F<sub>12</sub>Li<sub>2</sub>Mn<sub>5</sub> in C2/m by DFT-PBE -> calculated least direct gap 2.27 eV
La<sub>2</sub>MnO<sub>6</sub>Rh in P2<sub>1</sub>/c by r²SCAN+U -> calculated least direct gap 0.59 eV
Lu<sub>4</sub>O<sub>11</sub>Ta<sub>2</sub> in C2/m by DFT-PBE -> calculated least direct gap 3.43 eV
CsPO2F2 in I41md by r²SCAN+rVV10 -> calculated least direct gap 5.76 eV
diarsenic trioxide (As<sub>2</sub>O<sub>3</sub>) in Fdd2 by DFT-HSE06 -> calculated least direct gap 5.07 eV [experiment: As2O3 (monoclinic, P21/c): band gap = 4.0 eV]
Cu2TeSe3 in P63cm by DFT-HSE06 -> calculated least direct gap 1.26 eV
AcSe<sub>2</sub>Tl in Fm-3m by DFT-HSE06 -> calculated least direct gap 2.24 eV
tetragonal hafnium dioxide by PBE0 -> calculated least direct gap 7.17 eV, density 10.54 g/cm³, energy above competing phases 49 meV/atom [experiment: HfO2 (monoclinic, P21/c): smallest direct gap = 5.61 eV (powder, 300 K, diffuse reflectance); HfO2 (tetragonal, P42/nmc): density = 10 g/cm³]
Cl<sub>2</sub>IW in Amm2 by HSE06+D3 -> calculated least direct gap 2.30 eV, density 5.74 g/cm³
Ca<sub>4</sub>FeO<sub>5</sub> in C2/m by r²SCAN+U -> calculated least direct gap 2.98 eV
Ba<sub>2</sub>LaO<sub>6</sub>Re in I4/m by DFT-HSE06 -> calculated least direct gap 1.04 eV, density 7.34 g/cm³, energy above competing phases 1 meV/atom
BrI<sub>4</sub>Ta in Cc by DFT-HSE06 -> calculated least direct gap 2.22 eV
CdCsSe<sub>3</sub>Sm in Cmcm by DFT-HSE06 (remark: 4f levels left out) -> calculated least direct gap 3.03 eV [experiment: band gap = 2.47 eV (single crystal, (010) face)]
HgSrTe<sub>2</sub> in R-3m by DFT-HSE06 -> calculated least direct gap 1.22 eV
CuGa<sub>2</sub>LiTe<sub>4</sub> in I-42m by DFT-HSE06 -> calculated least direct gap 1.10 eV
Li2SnBr6 in R-3 by DFT-HSE06 -> calculated least direct gap 2.96 eV
BaMg<sub>2</sub>Sb<sub>2</sub> in I4/mmm by DFT-HSE06 -> calculated least direct gap 1.26 eV
wurtzite manganese monoxide by r²SCAN+U -> calculated least direct gap 1.13 eV
Ga<sub>3</sub>O<sub>7</sub>P in R3m by DFT-HSE06 -> calculated least direct gap 5.43 eV
lanthanum orthoborate (LaBO<sub>3</sub>) in R3m by DFT-HSE06 -> calculated least direct gap 6.44 eV
Al<sub>2</sub>MgTe<sub>4</sub> in I-4 by DFT-HSE06 -> calculated least direct gap 3.04 eV
Ca<sub>3</sub>HfO<sub>6</sub>Pb in R-3c by DFT-HSE06 -> calculated least direct gap 3.59 eV
bismuth triselenide (Bi<sub>2</sub>Se<sub>3</sub>) in C2/m by HSE06+D3 -> calculated least direct gap 0.73 eV, density 8.17 g/cm³, energy above competing phases 54 meV/atom [experiment: Bi2Se3 (R-3m): density = 7.7 g/cm³ (293 K); Bi2Se3 (tetradymite, R-3m): band gap = 0.27 eV (298 K)]
AgInTe2 in I-42d by DFT-r2SCAN -> calculated least direct gap 0.54 eV [experiment: smallest direct gap = 1.12 eV (300 K, absorption)]